F substituting for O in TiSiO4 in F-43m (25% F) was studied in DFT (PBEsol), where its total spin magnetic moment of the cell equals 1 μB.

Bi substituting for Mo in WMoSe4 in P-1 (1 in 4) was studied in PBE+D3(BJ), where its substitution energy equals 5.25 eV.

Within DFT (PBEsol), the (100) facet of GeSc2Te4 in I-4m2 (d_slab = 8.7 Å) is found to have an electron affinity of 4.21 eV.

ordered Hf0.5Ti0.5S2 in P2/m was studied in PET-OMat-S+D3(BJ) (machine-learned potential), where its volume per atom equals 19.9 Å³ per atom.

The (100) facet of SnMgO2 (tin magnesium oxide) in P4/nmm (d_slab = 9.3 Å) was studied in DFT (PBE), where its ⟨dNN⟩ equals 2.059 Å, its film thickness t from the outermost nuclear positions equals 9.283 Å and its minimum nearest-neighbour distance equals 1.886 Å.

Within MACE-MPA-0 (machine-learned potential), MgCd2ZnSO3 in Pm is found to have a volume per atom of 17.1 Å³ per atom.

Al6As4SbP in C222 was studied in DFT (PBEsol), where its bulk modulus K equals 71 GPa.

The (100) surface of W3Mo2 in C2/m (7.0 Å film) was studied in DFT (PBE), where its DOS near EF (about ±0.2 eV) equals 0.872 states/eV per atom.

Within RPBE, the (100) facet of YSc2InN4 (yttrium scandium indium nitride) in I-4m2 (d_slab = 6.9 Å) (remark: doubtful: it includes the strain energy of another functional's geometry) is found to have a surface energy σ of 0.80 J m-2.

Zr4C3N in Pm-3m was studied in DFT (PBEsol), where its E_f equals -1.23 eV/atom.

Ta2C (tantalum carbide) in R-3m was studied in PET-OMAD-S (machine-learned potential), where its volume per atom equals 13.8 Å³ per atom. Experimentally, Ta2C (P-3m1) has a volume of 13.77 Å³/atom (293 K, diffraction).

Bi substituting for Te in Pb2STe in R-3m (1 in 7) was studied in LAK (remark: doubtful: it includes the strain energy of another functional's geometry), where its substitution energy equals 2.06 eV.

Within hybrid DFT (HSE06), SnO2 (tin oxide) in P3121 is found to have a theoretical bandgap energy of 3.38 eV. In the lab, SnO2 (P42/mnm) shows a band gap of 3.6 eV (n-type).

Within DFT (PBE), S replacing N in Hf3CN2 in P-3m1 (1 in every 8 substituted) (remark: doubtful: it includes the strain energy of another functional's geometry) is found to have a substitution energy of 2.50 eV.

NiPtCd2Al8 in P2/m was studied in PET-OMat-S (machine-learned potential), where its GH equals 28.38 GPa, its polycrystalline Young's modulus (Hill) equals 76.11 GPa, its max. Γ phonon freq. (computed cell) equals 322.1 cm-1, its ΔH_mix relative to PtCdAl4 (R-3m) and NiCdAl4 (R-3m) equals 4.330 meV atom⁻¹, its Poisson's ratio (Hill) equals 0.341 and its polycrystalline longitudinal sound velocity equals 4.775 km/s.

As2SSeBr2 in P21/m was studied in DFT-LDA, where its theoretical bandgap energy equals 1.04 eV.

An atomically thin sheet of ZrSnSe2S2 in P2/m (2 ML) was studied in DFT-LDA, where its DOS near EF (about ±0.2 eV) equals 0.189 states/eV per atom.

Within PBE+D3, the (010) surface of GeSiO4 in Pc (15.3 Å film) is found to have an electron affinity of 5.11 eV.

Within DFT (PBEsol), the (001) surface of Au4Cu in C2/m (17.5 Å film) (remark: doubtful: it includes the strain energy of another functional's geometry) is found to have a surface energy σ of 1.13 J m-2. In the lab, Cu0.2Au0.8 (alloy) shows a mean surface energy of 1.14 J/m² (1123 K).

Cd replacing In in wurtzite InP in P63mc (1 in every 18 substituted) was studied in DFT (r2SCAN), where its lattice parameter a equals 4.166 Å, its unit-cell parameter c equals 6.845 Å, its average bond length at the dopant site (4 nearest neighbors) equals 2.559 Å and its relative change in mean atomic volume equals -0.157 %.

In replacing Al (site 1 of 2) in Al4Hf2C5 (aluminum hafnium carbide) in R-3m (x_In = 8.33%) was studied in DFT (PBE), where its DOS near EF (about ±0.4 eV) equals 0.145 states/eV per atom.

Within HSEsol, the (11-20) facet of Al3InAsSb3 in R3m (d_slab = 8.7 Å) is found to have a theoretical bandgap energy of 0.90 eV.

NaLi2N3O6 in Imm2 was studied in DFT (r2SCAN) (remark: doubtful: it includes the strain energy of another functional's geometry), where its E_f equals -0.95 eV/atom.

The (010) facet of Ti2SnGeO8 in Immm (d_slab = 9.8 Å) was studied in SevenNet-l3i5+D3(BJ) (machine-learned potential), where its surface energy σ equals 1.28 J m-2.

A neutral Co antisite on the Ta site in ordered Ta0.5Nb0.5Co2 in F-43m (24-atom simulation cell) was studied in DFT (PBEsol), where its average displacement of first-nearest-neighbor atoms away from the defect site equals -0.046 Å and its maximum atomic displacement in the host lattice equals 0.205 Å.

Ge substituting for Ga in In3GaSe3S in P3m1 (1 in 4) was studied in PBE+D3(BJ) (remark: doubtful: the moment doesn't fit the electron count, so bands are partly filled on this k-mesh), where its total spin magnetic moment of the cell equals 0.735 μB and its maximum spin magnetic moment on a single atom equals 0.078 μB.

Sn replacing vanadium in Hf2TiVN4 (hafnium titanium vanadium nitride) in P2/m (1 in every 4 substituted) was studied in hybrid DFT (HSE06), where its total spin magnetic moment of the cell equals 0.741 μB and its maximum spin magnetic moment on a single atom equals 1.972 μB.

Ce replacing Al (site 3 of 3) in ordered In0.5Al1.5O3 in R3 (1 in every 12 substituted) was studied in DFT (PBEsol), where its substitution energy equals 2.50 eV.

Au replacing Pt (site 2 of 3) in Pt3PdSi4 (platinum palladium silicide) in Pm (1 in every 12 substituted) was studied in DFT (PBEsol), where its lattice parameter a equals 5.577 Å, its length of lattice vector b equals 3.601 Å, its unit-cell parameter c equals 5.941 Å, its average bond length at the dopant site (10 nearest neighbors) equals 2.702 Å and its relative change in mean atomic volume equals 0.737 %.

Within DFT (PBE), a neutral Si antisite on the Pt site in PtPdSi (platinum palladium silicide) in I-4m2 (biaxial ε∥ = +3% on (001), 24 atoms/cell) is found to have a DOS near EF (about ±0.4 eV) of 0.428 states/eV per atom.

Bi2SeS2 in Pm was studied in PBE+D3(BJ), where its volume per atom equals 26.4 Å³ per atom.

intermetallic FeNi2LiAl2 in Pm was studied in DFT (PBE), where its magnetic moment equals 0.31 Bohr magnetons per atom.